With HSEsol, we obtain for orthorhombic HgAgSI (No. 19) a theoretical band gap of 2.46 eV.

With HSEsol, we obtain for a monoclinic VNb$_{4}$C$_{5}$(110) slab (No. 12) (t$_{film}$ = 11.8 Å) a theoretical band gap of 0.00 eV.

With HSE12, we obtain for a two-dimensional crystal of trigonal PbClI (No. 156) (layer count 1) a theoretical band gap of 4.06 eV.

Calculations on the (110) surface of Sr2Ni3 (Cmce) (4.5 Å film) with HSE12 yield a theoretical band gap of 0.00 eV.

Calculations on hexagonal CoTiSi (No. 189) with r2SCAN yield a theoretical band gap of 0.00 eV.

Calculations on a two-dimensional crystal of rhombohedral SnAsSe$_{3}$ (No. 160) (N = 2 layers) with HSE06+D3(BJ) yield a theoretical band gap of 0.00 eV.

Calculations on a trigonal AlAuNiZr(11-20) slab (No. 164) (t$_{film}$ = 10.6 Å) with HSE06 yield a theoretical band gap of 0.00 eV.

With mBEEF, we obtain for an orthorhombic Al$_{2}$GaP$_{3}$(110) slab (No. 20) (t$_{film}$ = 5.2 Å) a theoretical band gap of 2.09 eV.

With r2SCAN+D3(BJ), we obtain for tetragonal LuLiS$_{2}$ (No. 141) a theoretical band gap of 2.30 eV.

Calculations on the (100) surface of Au2SnBi (Pmmn) (6.6 Å film) with HSE06 yield a theoretical band gap of 0.00 eV.

Calculations on a monoclinic In$_{2}$Ba$_{2}$O$_{5}$(001) slab (No. 12) (t$_{film}$ = 17.8 Å) with r2SCAN+D3(BJ)-ATM yield a theoretical band gap of 1.57 eV. In experiments on In2Ba2O5 (Ima2), the optical gap is 2.94 eV (at an unstated temperature, by diffuse reflectance spectroscopy, on a polycrystal).

With HSE06, we obtain for orthorhombic GaIn$_{4}$AsSb$_{4}$ (No. 44) a theoretical band gap of 0.16 eV.

Calculations on orthorhombic Cu$_{2}$La$_{2}$O$_{5}$ (No. 55) with PBEsol+DMFT yield a theoretical band gap of 1.02 eV.

Calculations on a hexagonal Sn$_{3}$NiPt$_{2}$La$_{3}$(10-10) slab (No. 189) (t$_{film}$ = 19.7 Å) with HSEsol yield a theoretical band gap of 0.00 eV.

With PBEsol, we obtain for rhombohedral PdRh$_{2}$Ru (No. 166) a theoretical band gap of 0.00 eV.

With r2SCAN+SOC, we obtain for orthorhombic In$_{2}$NAs (No. 26) a theoretical band gap of 0.00 eV.

Calculations on a rhombohedral GaNb$_{2}$C(11-20) slab (No. 166) (t$_{film}$ = 4.7 Å) with HSE06 yield a theoretical band gap of 0.00 eV.

Calculations on monoclinic Ga$_{4}$Ba$_{3}$Si$_{2}$ (No. 12) with r2SCAN+D3(BJ) yield a theoretical band gap of 0.00 eV.

With HSE12s, we obtain for tetragonal Co$_{2}$NbHf$_{3}$ (No. 123) a theoretical band gap of 0.00 eV.

With HSEsol, we obtain for Au2Al (Pnma) a theoretical band gap of 0.00 eV. Experimentally, Au2Al (phase not stated) has a band gap of 0 eV (metallic, no gap).

With rev-vdW-DF2, we obtain for trigonal Sn$_{2}$Se$_{3}$ (No. 164) a theoretical band gap of 0.00 eV.

With PBEsol, we obtain for a slab model of the (311) surface of Sn$_{2}$Ir (thickness ≈ 8 Å, Ge substituted for the outermost Sn) a theoretical band gap of 0.00 eV.

With HSE06, we obtain for a cubic AlLiRb$_{2}$H$_{6}$(110) slab (No. 225) (t$_{film}$ = 11.3 Å) a theoretical band gap of 3.19 eV.

With HISS, we obtain for a tetragonal Pb$_{2}$Lu(100) slab (No. 139) (t$_{film}$ = 11.5 Å) a theoretical band gap of 0.00 eV.

Calculations on rhombohedral BiSr$_{2}$SbO$_{6}$ (No. 146) with EV93 yield a theoretical band gap of 3.26 eV.

With HSE06, we obtain for a tetragonal Mo$_{4}$Nb(110) slab (No. 87) (t$_{film}$ = 15.0 Å) a theoretical band gap of 0.00 eV.

Calculations on an orthorhombic HgCs$_{2}$ClBr$_{3}$(100) slab (No. 71) (t$_{film}$ = 10.9 Å) with HSE06 yield a theoretical band gap of 2.33 eV.

Calculations on a slab model of the (100) surface of HgCdS$_{2}$ (approx. thickness: 10 Å, orientation: {110} (parent cubic basis), substitution: Te for outermost S) with LDA yield a theoretical band gap of 0.46 eV.

With mTASK, we obtain for monoclinic WSTe (No. 6) a theoretical band gap of 1.16 eV.

Calculations on a hexagonal Al$_{3}$Ga$_{2}$CuY$_{3}$(10-10) slab (No. 189) (t$_{film}$ = 12.0 Å) with HSE06 yield a theoretical band gap of 0.00 eV.

With r2SCAN, we obtain for monoclinic Ga$_{3}$AlN$_{3}$P (No. 6) a theoretical band gap of 0.00 eV.

Calculations on orthorhombic AlGaZnO$_{4}$ (No. 74) with evGW0@r2SCAN yield a theoretical band gap of 5.90 eV.